DFT results

trigonal PbSiGe2 (space group P3m1, no. 156) by PBEsol -> volume 26.0 Å³ per atom
rhombohedral GaAlSb2 (space group R3m, no. 160) by WC -> calculated band gap 0.24 eV
beta-bismuth(I) iodide, C2/m (form 1) before relaxation by LDA (VWN) -> calculated smallest direct gap 0.520 eV [measured: band gap = 0.12 eV (at 316 K, by angle-resolved photoemission, on a single crystal)]
SiO2 (space group Fd-3m), +1.2% uniaxial strain along [111] by PBE -> volume 17.4 Å³ per atom [measured: unstrained SiO2 (Fd-3m): volume = 15.04 Å³/atom (diffraction)]
trigonal Zn2SeTe (space group P3m1, no. 156) by Stillinger-Weber (force field) -> bulk modulus 78 GPa
trigonal SnZrS4 (space group P3m1, no. 156) by PBE+D3(BJ) -> formation energy -1.09 eV per atom
rhombohedral TiSn2Se6 (space group R-3, no. 148), -1.5% (0001) biaxial strain by vdW-DF2 -> calculated band gap 0.00 eV
monoclinic Sr2HfSnS6 (space group C2/m, no. 12), under an applied pressure of 1.5 GPa by PBE -> volume 23.8 Å³ per atom
gamma′-Fe4C, uniaxially strained by +3% along [111] by RPBE -> density of states within about 0.2 eV of the Fermi level 1.059 states/eV per atom, spin polarisation near the Fermi level -63.26 %, largest spin moment on one atom 3.053 μB
tetragonal CoNiSi2 (space group P4/mmm, no. 123), lattice parameters set to CoPdSi2 values by PBE -> density of states within about 0.2 eV of the Fermi level 0.636 states/eV per atom, mean Fermi velocity 3.825 10⁵ m/s, spin polarisation near the Fermi level -35.64 %, largest spin moment on one atom 0.463 μB
GeSb2SeTe3 (space group Cm), -3% biaxial strain in the (010) plane, other dimensions held by rev-vdW-DF2 -> energy relative to the unstrained cell 16.10 meV/atom, mean in-plane stress, positive in tension -3.144 GPa
In3GaSe4 (space group Cm) by HSE06@PBE -> calculated smallest direct gap 0.900 eV